Computed values

1. Al₂GeSiO₇ (010) (Cm, monoclinic), 11.8 Å film: HSE06@PBE electron affinity 3.7 eV
2. ordered ZnS₀.₅Se₀.₅ (010) (Pmc2₁, orthorhombic), 6.7 Å film: PBE0@PBE electron affinity 3.0 eV
3. Al2CS (R3m), (11-20) surface, 6.9 Å film: DFT (PBE) electron affinity 3.7 eV
4. ZrPCl (P3m1, trigonal), two-dimensional (2D) nanosheet, 1 layer: DFT-LDA (remark: doubtful) electron affinity 3.9 eV
5. Na₄OBr₂ (001) (I4/mmm, tetragonal), 21.8 Å film: DFT-LDA electron affinity 2.4 eV
6. CdCl₂ (cadmium dichloride) (R3̄m, rhombohedral), two-dimensional (2D) nanosheet, 4 layers: LAK electron affinity 3.9 eV
7. Zn3S2Se (Imm2), (100) surface, 5.7 Å film: HSE06@PBE electron affinity 3.3 eV
8. WSTe (R3m, rhombohedral), two-dimensional (2D) nanosheet, 2 layers: r2SCAN+rVV10 (remark: doubtful) electron affinity 5.7 eV
9. alpha-tin(II) selenide (Pnma, orthorhombic), two-dimensional (2D) nanosheet, 1 layer: SCAN electron affinity 3.3 eV [observed: SnSe (orthorhombic (GeS-type, Pnma)): electron affinity 4.03 eV ((100) face, photoemission plus optical absorption)]
10. quartz-type germanium oxide (0001), 7.6 Å film: DFT (PBEsol) electron affinity 5.4 eV
11. TiWO₅ (titanium tungsten oxide) (Pmn2₁, orthorhombic), (100) slab, 9.5 Å film: DFT (PBE) electron affinity 5.3 eV
12. In₃Se₂S (Cm, monoclinic), two-dimensional (2D) nanosheet, 1 layer: HSE06@PBE (remark: doubtful) electron affinity 4.1 eV
13. PbCdSeTe (R3m), (11-20) surface, 8.5 Å film: r2SCAN meta-GGA electron affinity 3.7 eV
14. CaTe (calcium monotelluride), thin (110)-oriented layer, about 9 Å thick, with Cd for the outermost Ca: DFT (PBE) electron affinity 5.2 eV
15. Ga₃SbAs₂ (112̄0) (P3m1, trigonal), 10.4 Å film: DFT-LDA electron affinity 4.4 eV
16. WMoS₃Se (Cm, monoclinic), two-dimensional (2D) nanosheet, 2 layers: PBE+D3(BJ) (remark: doubtful) electron affinity 4.6 eV
17. ordered Ga₀.₇₅Al₀.₂₅N (010) (Cm, monoclinic), 6.4 Å film: WC electron affinity 3.9 eV
18. alpha-quartz silicon(IV) oxide (0001) (P3₁21, trigonal), 7.4 Å film: optB88-vdW electron affinity 5.1 eV [observed: SiO2 (amorphous): electron affinity 0.9 eV (298 K)]
19. γ-copper monobromide (110) (F4̄3m, cubic), 8.1 Å film: DFT (PBE) (remark: doubtful: this method may have relaxed the cell to another structure than the given one) electron affinity 3.5 eV
20. MgHf2O5 (Cmcm), (001) surface, 15.5 Å film: r2SCAN meta-GGA electron affinity 1.4 eV
21. rocksalt rubidium hydride (110) (Fm3̄m, cubic), 10.5 Å film: HSE06@PBE electron affinity 0.8 eV
22. Si₃N₄ (trisilicon tetranitride), thin (0001)-oriented layer, about 7 Å thick: DFT (PBE) electron affinity 3.8 eV
23. AlN (aluminium nitride), (101̄0) slab, 8.1 Å film: HSE06@PBE electron affinity 2.8 eV [observed: AlN (P63mc): electron affinity 1.9 eV]
24. GaAlP2 (Pmc21), (010) surface, 20.0 Å film: DFT (PBEsol) electron affinity 3.9 eV
25. In₆TeSe₃S₂, substitutional P impurity at the S site in a sheet, 1 in 6: HSE06@PBE (remark: doubtful) electron affinity 5.5 eV
26. BN (boron nitride), two-dimensional (2D) nanosheet: DFT (PBE) electron affinity 1.1 eV
27. TiO₂ (titanium(IV) oxide), thin (001)-oriented layer, about 14 Å thick: HSE06 hybrid DFT electron affinity 3.5 eV
28. HfO₂ (hafnium dioxide), thin (001)-oriented layer, about 13 Å thick, with S for the outermost O: DFT (PBE) electron affinity 4.2 eV
29. theta-aluminium oxide (100), 11.5 Å film: HSEsol electron affinity 2.1 eV [observed: Al2O3 (amorphous): electron affinity 3 eV]
30. MgZn₂O₃ (magnesium zinc oxide) (Immm, orthorhombic), (001) slab, 9.0 Å film: DFT (PBEsol) electron affinity 5.0 eV
31. zincblende mercury(II) selenide (110) (F4̄3m, cubic), 8.9 Å film: DFT (PBE) electron affinity 4.8 eV
32. zinc-blende GaP (F-43m), (110) surface, 11.7 Å film: HSE06@PBE electron affinity 3.9 eV [observed: electron affinity 3.74 eV ((110) face, photoemission ionisation energy less the band gap)]